First-principles data

v2-sregTM run on trigonal HfNi₂As₂ (P3̄m1, trigonal) finished: mean density of states in a window of roughly ±0.4 eV centred on EF = 0.608 states/eV per atom
DD-PBE0 run on monoclinic CuAgAl₂O₄ (P2/m, monoclinic) finished: theoretical bandgap = 3.2 eV
GGA-PBEsol run on Ca3Sn (P63/m) finished: mean density of states in a window of roughly ±0.2 eV centred on EF = 0.337 states/eV per atom, isotropic shear modulus μ (Hill approximation) = 19.16 GPa, Hill Young's modulus EH = 46.50 GPa, elastic stiffness coefficient c11 = 41.69 GPa, elastic stiffness coefficient c12 = 11.59 GPa, elastic stiffness coefficient c13 = 19.68 GPa
LDA run on ordered PbS₀.₅Te₀.₅, ultrathin sheet (remark: doubtful) finished: CBM depth below vacuum = 3.5 eV
GGA-PBEsol run on trigonal Sc₃Ir₂Co (P3̄m1, trigonal) finished: mean density of states in a window of roughly ±0.4 eV centred on EF = 0.360 states/eV per atom, spin polarization around the Fermi energy = 14.23 %, isotropic shear modulus μ (Hill approximation) = 68.57 GPa, Hill Young's modulus EH = 180.4 GPa, elastic stiffness coefficient c11 = 260.4 GPa, elastic stiffness coefficient c12 = 118.4 GPa
r²SCAN run on tetragonal Rh₅Cu (P4/mmm, tetragonal), (110)-oriented surface, t_film = 7.6 Å finished: surface energy = 2.5 J/m2
SOGGA run on trigonal Ti₃TaAl₂C₂ (P3m1, trigonal), hafnium substitutional on titanium (HfTi) (site 2 of 3), substituted fraction x = 1/12 finished: mean density of states in a window of roughly ±0.4 eV centred on EF = 0.381 states/eV per atom
r²SCAN run on Mg₄PtPdGe₂, (112̄0)-oriented film, slab thickness of about 9 Å finished: mean density of states in a window of roughly ±0.2 eV centred on EF = 0.208 states/eV per atom
SG4 run on tetragonal Mg₂NbPd₃ (P4/mmm, tetragonal), (110)-oriented surface, t_film = 8.2 Å (remark: doubtful: it includes the strain energy of another functional's geometry) finished: surface energy = 1.7 J/m2
r²SCAN run on CoAl5 (P-3m1), (11-20) surface, 8.4 Å film (remark: doubtful) finished: E_vac − EF = 4.0 eV
PET-OMat-S (machine-learned potential) run on cubic Sc₂RuNi (Fm3̄m, cubic) finished: lowest optical phonon frequency at Γ (imaginary shown as negative) = 153.7 cm^-1
vdW-DF run on tetragonal TiWCu (P4/nmm, tetragonal) finished: theoretical bandgap = 0.0 eV
r²SCAN run on rhombohedral La₂TeH₄ (R3̄m, rhombohedral) finished: ΔHf = -1.0 eV per atom
SOGGA run on tetragonal YSc₄Pd₅ (P4/mmm, tetragonal) finished: mean density of states in a window of roughly ±0.2 eV centred on EF = 0.616 states/eV per atom
HSEsol run on orthorhombic barium vanadium trisulfide (Cmc2₁, orthorhombic), (010)-oriented surface, t_film = 22.8 Å (remark: doubtful: this k-mesh is coarse for a metal) finished: E_vac − EF = 3.9 eV
r²SCAN run on monoclinic Zr₃Nb₄N₇ (Cm, monoclinic), neutral zirconium vacancy defect (VZr) (site 2 of 3), calculated in a cell of 42 atoms finished: mean density of states in a window of roughly ±0.4 eV centred on EF = 0.227 states/eV per atom
GGA-PBEsol run on monoclinic PbBiO₂F (P2₁/m, monoclinic), (100)-oriented surface, t_film = 12.3 Å finished: CBM depth below vacuum = 2.8 eV
r²SCAN+rVV10 run on monoclinic CoCu₂Al (C2/m, monoclinic), (010)-oriented surface, t_film = 8.1 Å finished: total magnetic moment per atom = 0.3 μB/atom
DD-PBE0 run on gurimite (barium orthovanadate) finished: theoretical largest eigenvalue gap in the neighborhood of the Fermi level = 6.133 eV, theoretical gap between the highest occupied and lowest unoccupied levels = 6.133 eV [experiment: optical gap = 4.0 eV (rhombohedral, fundamental absorption boundary, optical absorption)]
HSE run on anatase (titanium(IV) oxide), gadolinium substitutional on titanium (GdTi), substituted fraction x = 1/10 finished: substitutional energy = 3.4 eV
SevenNet-l3i5 (machine-learned potential) run on orthorhombic BeCd₂O₃ (Cmc2₁, orthorhombic) finished: ΔHf = -1.6 eV per atom
r²SCAN run on triclinic RhCo₅Ni₄ (P1, triclinic), copper substitutional on nickel (CuNi) (site 2 of 4), substituted fraction x = 1/12 finished: lattice parameter a = 4.321 Å, unit-cell edge length b = 5.003 Å, cell length c = 5.614 Å, ⟨dNN⟩ (dopant site, 12-fold coordination) = 2.512 Å, ΔV_atom/V_atom = 0.330 %
GGA-PBEsol run on monoclinic Fe₄RhPt (P2/m, monoclinic) finished: mean density of states in a window of roughly ±0.4 eV centred on EF = 0.929 states/eV per atom, spin polarization around the Fermi energy = -40.49 %, maximum atom-resolved spin moment = 2.785 Bohr magnetons
GGA-PBEsol run on tetragonal Fe₂Co₂Pd (I4/mmm, tetragonal) finished: total magnetic moment per atom = 1.8 μB/atom
PET-OMat-S (machine-learned potential) run on tetragonal FeIr₂Pt (I4̄m2, tetragonal), manganese substitutional on iron (MnFe), substituted fraction x = 1/8 finished: substitutional energy = -0.4 eV
rSCAN run on tetragonal hafnium(IV) oxide, vanadium substitutional on hafnium, 25% V doping (remark: doubtful) finished: theoretical largest eigenvalue gap in the neighborhood of the Fermi level = 1.913 eV [experiment: undoped HfO2 (P21/c): band gap = 5.9 eV]
r²SCAN run on orthorhombic Y₃ZnN (Pnma, orthorhombic), copper substitutional on zinc (CuZn), substituted fraction x = 1/8 finished: substitutional energy = 0.6 eV
HSE run on rhombohedral MgLa₂SnO₆ (R3̄, rhombohedral) finished: theoretical bandgap = 6.1 eV
r²SCAN+D3(BJ)-ATM+SOC run on tetragonal ordered LaZn₂Sn₀.₅Ge₁.₅ (P4̄m2, tetragonal), neutral interstitial boron atom (Bᵢ), calculated in a cell of 30 atoms finished: mean density of states in a window of roughly ±0.4 eV centred on EF = 0.286 states/eV per atom
GW (G0W0 from r²SCAN) run on MgV2O6 (C2/m), neutral Mg interstitial, 27-atom cell finished: theoretical largest eigenvalue gap in the neighborhood of the Fermi level = 3.008 eV, theoretical gap between the highest occupied and lowest unoccupied levels = 1.264 eV
HSE run on rhombohedral ordered Cd₀.₂₅Hg₀.₂₅Zn₀.₅Te (R3m, rhombohedral), magnesium substitutional on zinc (MgZn) (site 2 of 2), substituted fraction x = 1/8 finished: substitutional energy = -0.9 eV
GGA-PBEsol run on RbNaHg2Br6 (R-3) finished: cell volume per atom = 36 Å³ per atom